DFT results

When antiperovskite Li$_3$OCl is calculated with PBE, the magnetization M is 0.00 μB per atom.
When Fe$_2$SiSe$_4$ in P$\bar{4}$2m is calculated with r2SCAN, the mass density is 4.61 g/cc and the cohesion energy is 3.85 eV/atom.
When Ca4Ni7In6 in Im-3m is calculated with r2SCAN, the magnetization M is 0.00 μB per atom.
When Zr$_2$PSe$_2$ in R$\bar{3}$m is calculated with r2SCAN+rVV10, the mass density is 5.50 g/cc, the E$_{hull}$ (compound itself excluded from the hull) is 5 meV/atom, the cohesion energy is 5.75 eV/atom and the Fermi-level density of states is 0.30 per eV per atom.
When In$_8$IrGd$_2$ in P4/mmm is calculated with r2SCAN, the rigidity modulus is 36.6 GPa and the modulus of elasticity is 94 GPa.
When CrCl3 in P63/mcm is calculated with r2SCAN+rVV10, the magnetization M is 0.00 μB per atom. Experiment gives CrCl3 (rhombohedral low-temperature phase, R-3) a saturation moment per atom of 0.75 μB (in a saturating field, 2 K, magnetization).
When AgTl$_2$I$_3$ in R$\bar{3}$ is calculated with r2SCAN+rVV10, the rigidity modulus is 9 GPa and the modulus of elasticity is 24 GPa.
When YPtGa2 in Cmcm (no spin) is calculated with r2SCAN, the ΔE$_f$ is -1.01 eV/atom.
When CoNiF$_6$ in P$\bar{1}$ is calculated with r2SCAN+U, the ΔE$_f$ is -1.99 eV/atom.
When PtPd$_2$S$_6$ in P2$_1$/c (spin-unpolarized) is calculated with r2SCAN+rVV10, the ΔE$_f$ is -0.35 eV/atom.
When GaSCl in I4$_1$md is calculated with PBE, the ΔE$_f$ is -0.90 eV/atom.
We ran r2SCAN on ZnRhMn in P4/mmm and found that its energy difference ΔE = E(AFM) − E(FM) with both states in the same structure is -13.0 meV per magnetic atom, its change in ferromagnetic stabilization energy per 1% increase in volume is 0.08 meV per magnetic atom, its relative volume difference between parallel and antiparallel spin alignments (parallel minus antiparallel) is 0.03 % and its moment magnitude with parallel spin alignment relative to that with antiparallel alignment is 1.04.
When In$_5$CoLa in P4/mmm is calculated with r2SCAN, the rigidity modulus is 40.3 GPa and the modulus of elasticity is 101 GPa.
We ran PBE on WSi$_2$N$_4$ in P6$_3$/mmc and found that its mass density is 6.13 g/cc and its cohesion energy is 6.44 eV/atom.
When BiAu$_2$KP$_2$ in C2/c is calculated with r2SCAN+rVV10, the magnetization M is 0.00 μB per atom.
We ran r2SCAN+rVV10 on rock-salt KI and found that its mass density is 3.21 g/cc and its cohesion energy is 2.88 eV/atom. When it is measured, the density is 3.13 g/cm³ (B1) and the cohesive energy is 125.1 kcal/mol.
When C15 Al$_2$Y is calculated with r2SCAN, the mass density is 3.92 g/cc, the E$_{hull}$ (compound itself excluded from the hull) is -93 meV/atom, the cohesion energy is 4.35 eV/atom and the Fermi-level density of states is 0.60 per eV per atom. Measurements on it find a density of 3.933 g/cm³ (X-ray density).
When SnMnAg$_2$S$_4$ in Pmn2$_1$ is calculated with r2SCAN, the largest atomic magnetic moment is 4.18 μ_B, the μ_0M_s is 0.00 T and the energy advantage of parallel spin alignment over the best alternative arrangement is -7 meV per magnetic atom.
We ran PBEsol+U+V on GaMnLi$_4$As$_3$ in Pmmn (element: Mn) and found that its average linear-response Hubbard U is 5.53 eV, its mean linear-response V (metal–ligand) is 0.30 eV and its d-state share of the valence band edge calculated with PBEsol+U+V is 5 %.
We ran r2SCAN on Pt$_2$HgI$_6$ in P1 and found that its ΔE$_f$ is -0.23 eV/atom.
We ran PBEsol with ACBN0's U's on AgO in P2$_1$/c and found that its DFT+U band gap with Hubbard U values from ACBN0 is 0.39 eV. Experiment gives it a band gap of 0.7 eV (monoclinic).
When ScSI in P3m1 is calculated with PBE, the magnetization M is 0.00 μB per atom.
We ran HSE06 on Cd$_4$Mg$_2$Na$_3$P$_5$ in R$\bar{3}$m and found that its calculated smallest direct band-gap energy E$_g$,dir is 0.84 eV.
When SbBO$_3$ in P2$_1$/c is calculated with r2SCAN, the mass density is 4.17 g/cc, the E$_{hull}$ (compound itself excluded from the hull) is 47 meV/atom and the cohesion energy is 5.40 eV/atom.